r²SCAN+U gives NaMoO2 (P2/c, #13) an E_hull of 0.0 meV atom⁻¹ and a volumetric mass density of 5.35 g/cc.
G0W0 from HSE06 gives thorium oxyselenide (P4/nmm, #129) (on the r2SCAN structure) a calculated minimum vertical gap between the valence and conduction bands of 2.18 eV. In the lab, ThOSe (P4/nmm) shows a band gap of 1.65 eV (single crystal, single-crystal optical absorption).
r²SCAN gives HfZr2Ir2CuAl3 (Amm2, #38) a main component V_zz of the EFG tensor at Ir of 43.1 ×10²¹ V/m², a η of the EFG at Ir of 0.04, an Ir quadrupolar coupling magnitude of 849 MHz and a highest zero-field quadrupole resonance frequency of the Ir nuclei of 425 MHz.
r²SCAN + SOC gives BaFe2AsP (I4mm, #107) a Fe orbital moment for magnetization along [1 −1 0] of 0.061 Bohr magnetons and an iron orbital moment m_orb for S ∥ c of 0.061 Bohr magnetons.
r²SCAN with HSE06 band edges gives indium-site vanadium in Rh2O3(II)-type indium oxide (in the growth that favours it most) (remark: further charges may be stable) an E_form at the VBM (q = +1) of -2.49 eV.
r²SCAN gives Sc5IrPt2In2 (P4/mbm, #127) a main component V_zz of the EFG tensor at Ir of 8.58 ×10²¹ V/m², a η of the EFG at Ir of 0.00, an Ir quadrupolar coupling magnitude of 169 MHz, a highest zero-field quadrupole resonance frequency of the Ir nuclei of 84.6 MHz, a main component V_zz of the EFG tensor at Pt of -17.4 ×10²¹ V/m² and a η of the EFG at Pt of 0.68.
r²SCAN+rVV10 gives Ga5As3Se3 (Pmm2, #25) a Ga RMS displacement per axis at 0 K of 0.044 Å, an As RMS displacement per axis at 0 K of 0.040 Å and a Se RMS displacement per axis at 0 K of 0.045 Å.
r²SCAN predicts that Sm4Mg3Co2 (P2/m, #10) has an E_hull of 18 meV atom⁻¹.